First-principles data

Q: What does PET-OMat-S (machine-learned potential) give for NbBiLi2O6 [No. 146]?
A: The volume per atom is 11.6 Å³/atom.

Q: What does DFT-LDA give for Nb3Zr2C2N3 [No. 160] (at 6 GPa)?
A: The density of states within about 0.2 eV of the Fermi energy is 0.335 states/eV per atom.

Task: estimate the DFT (PBE) result for ReSnS4 [No. 10].
Answer: calculated band gap E_g 0.00 eV

Q: What does r2SCAN meta-GGA give for Al2Cd3Si3C2 [No. 187] (at 3 GPa)?
A: The volume per atom is 17.3 Å³/atom.

Task: estimate the DFT-LDA result for Pt3Ni4Ge3Si [P3m1] (+1.6% biaxial strain in the (0001) plane).
Answer: density of states within about 0.4 eV of the Fermi energy 0.453 states/eV per atom

Q: What does DFT (PBE) give for ReTe2 [No. 205] (remark: doubtful: it includes the strain energy of another functional's geometry)?
A: The formation enthalpy is 0.35 eV atom⁻¹.

Q: What does DFT (PBE) give for Pb3ZrTi2O9 [Cmm2] (+6.75% shear strain between [010] and [100])?
A: The elastic strain energy is 10.82 meV per atom and the tangential stress is 3.583 GPa.

Task: estimate the DFT-LDA result for VWSeTe3 [No. 156] (with the lattice vectors of WMoSeTe3) (remark: doubtful).
Answer: density of states within about 0.2 eV of the Fermi energy 0.401 states/eV per atom and spin polarisation near the Fermi level -28.03 %

In experiments on Bi2Te3 (R-3m), the volume is 33.95 Å³/atom (diffraction).
Task: estimate the GFN1-xTB (tight binding) result for Bi2Te3 [No. 166].
Answer: volume per atom 30.2 Å³/atom

Q: What does PW91 give for Ti2N2O [No. 36]?
A: The formation enthalpy is -2.05 eV atom⁻¹.

Q: What does WC give for In3GaN4 [No. 25] (remark: doubtful)?
A: The density of states within about 0.2 eV of the Fermi energy is 0.011 states/eV per atom.

Q: What does DFT (PBE) give for Sb2Te3 [No. 71]?
A: The density of states within about 0.2 eV of the Fermi energy is 0.652 states/eV per atom.